At the BEEF-vdW level, orthorhombic LaCuGa2Al (Imm2) shows a cell volume per atom of 19.7 Å³/atom.
According to PBEsol, orthorhombic BaO3 (Aea2) has a bulk modulus B0 of 54 GPa.
According to r2SCAN, tetragonal LuSc3S4F4 (I4mm) (biaxially strained by +2.25% in the (110) plane, cell otherwise fixed) (remark: doubtful) has an εs of 27.5.
According to HSE06, monoclinic Ti2W2C3 (C2/m) (remark: without LO-TO splitting) has a highest optical phonon frequency at Γ of 780 cm-1.
At the PBEsol level, Pb2Fe2OS2F2 (I4/mmm) (at 2 GPa) shows a lowest q = 0 optical phonon frequency ν_opt (minus sign if imaginary) of 50.30 cm-1.
As measured, TiPt3 (Pm-3m) at ambient pressure has a volume of 14.80 Å³/atom (diffraction). According to PBEsol, Cu3Au-type TiPt3 (pressurized to 12 GPa) has a cell volume per atom of 14.2 Å³/atom.
At the PET-MAD-S 1.6 (machine-learned potential) level, trigonal Zn4STe3 (P3m1) shows an isotropic shear modulus μ (Hill approximation) of 25.97 GPa, a VRH-averaged elastic modulus E of 66.77 GPa, a C11 of 87.30 GPa, a C12 of 36.24 GPa, a C13 of 28.98 GPa and a C33 of 104.6 GPa.
According to HSE06, BaInAu2Zn (I-4m2) has a theoretical energy band gap of 0.00 eV.
At the r²SCAN+D3(BJ) level, hexagonal RbBrF2 (P63/mmc) (remark: without LO-TO splitting) shows a highest optical phonon frequency at Γ of 507 cm-1.
According to r2SCAN, ScTi3Ag4 (I4mm) has a density of 7.317 g/cc, a mean nearest-neighbor separation of 2.803 Å, a cell length a of 4.684 Å, a lattice parameter c of 12.82 Å and an average Ti-site bond length (14 nearest neighbors) of 3.031 Å.
According to PBEsol, monoclinic Ca4Au2BiP (P2/m) (remark: without LO-TO splitting) has a highest optical phonon frequency at Γ of 228 cm-1.
According to evGW0@PBEsol, tetragonal MgCd4SeS4 (I-4) has a theoretical energy band gap of 2.32 eV.
At the EAM (force field) level, NiCu (Pm-3m) (on the lattice of PdCu) (remark: without LO-TO splitting) shows a highest optical phonon frequency at Γ of 192 cm-1.
At the HSE06 level, orthorhombic Ca3SeTe2 (Immm) shows a theoretical energy band gap of 2.37 eV.
According to r2SCAN, rhombohedral KCa2InBr6 (R3) has a density of 3.389 g/cc, a mean nearest-neighbor separation of 2.962 Å, a cell length a of 7.876 Å, a lattice parameter c of 19.52 Å and an average Ca-site bond length (6 nearest neighbors) of 2.888 Å.
As measured, unstrained SrBi2O6 (P-31m) has a volume of 15.77 Å³/atom (diffraction). At the r2SCAN level, trigonal SrBi2O6 (P-31m) (+3% isotropic strain within the (10-10) plane) shows a cell volume per atom of 16.6 Å³/atom.
At the PBEsol level, Zr3Cu2AuAl3 (P-62m) shows a cell volume per atom of 16.9 Å³/atom.
At the SevenNet-0 (machine-learned potential) level, orthorhombic Ir3Ru (Imm2) shows a highest phonon frequency at q = 0 for the cell used in the calculation of 110.9 cm-1 and a ΔE_mix vs. P63/mmc Ru and P63/mmc Ir of -18.05 meV atom⁻¹.
At the SG4 level, tetragonal Ba2HfS2Se2 (I4/mmm) shows an electron effective mass m* of 0.23 m₀.
According to LDA, cubic PtPd3 (Pm-3m) (same cell size and shape as PtNi3) has a theoretical energy band gap of 0.00 eV.
When ZnIn2Se4 (I-4) is measured, the band gap is 1.82 eV (defect chalcopyrite, 298 K). At the TASK level, ZnIn2Se4 (I-4) shows a theoretical energy band gap of 2.28 eV.
At the LDA level, orthorhombic Al2B3As3Sb2 (Imm2) (pressurized to 8 GPa) shows a DOS within ~0.2 eV of EF of 0.189 states/eV per atom.
At the vdW-DF3-opt1 level, tetragonal Y2HfGa5 (I4mm) (remark: doubtful: it includes the strain energy of another functional's geometry) shows an E_form of -0.56 eV per atom.
According to SCAN, tetragonal WAgGa2 (P4/mmm) has a DOS within ~0.2 eV of EF of 0.342 states/eV per atom.